In experiments on Co (Fm-3m), the C12 is 160 GPa (298 K), the C44 is 92 GPa (298 K) and the Poisson's ratio is 0.337 (β (fcc), 298 K). In experiments on Co (P63/mmc), the longitudinal speed of sound is 5.73 km/s (polycrystal). In experiments on Co (cubic close-packed (fcc), nanocrystalline, Fm-3m), the ordered moment is 1.8 μB (film, 21.6 nm, for Co, 300 K, SQUID magnetometry). In experiments on Co (hcp, P63/mmc), the transverse speed of sound is 3037 m/s, or 3.037 km/s (polycrystal).
Q: What does PBEsol give for beta-Co?
A: The C12 is 200.9 GPa, the C44 is 170.2 GPa, the largest atomic spin magnetic moment is 1.657 μB, the Poisson's ratio (Voigt–Reuss–Hill average) is 0.291, the polycrystalline longitudinal elastic wave velocity vl is 6.605 km s⁻¹ and the polycrystalline transverse sound velocity is 3.584 km s⁻¹.

As measured, Ni (Fm-3m) has a C12 of 153 GPa (298 K), a C44 of 130.9 GPa (single crystal, 4 K, 10 MHz pulse-echo) and an ordered moment of 0.62 μB (for Ni, neutron scattering).
Q: What does PBEsol give for Ni?
A: The C12 is 187.4 GPa, the C44 is 151.6 GPa and the largest atomic spin magnetic moment is 0.662 μB.

In experiments on Fe (Im-3m), the C12 is 146.5 GPa (bcc, extrapolated to 0 K), the C44 is 116 GPa (bcc, 250 K) and the ordered moment is 2.2 μB (bcc, for Fe, 0 K, neutron diffraction).
Q: What does PBE give for bcc Fe?
A: The C12 is 152.6 GPa, the C44 is 98.02 GPa and the largest atomic spin magnetic moment is 2.160 μB.

Task: estimate the revPBE result for CrTaC2 (P4/mmm, No. 123).
Answer: C12 167.9 GPa, C13 97.57 GPa, C33 597.6 GPa, C44 143.7 GPa and largest atomic spin magnetic moment 2.045 μB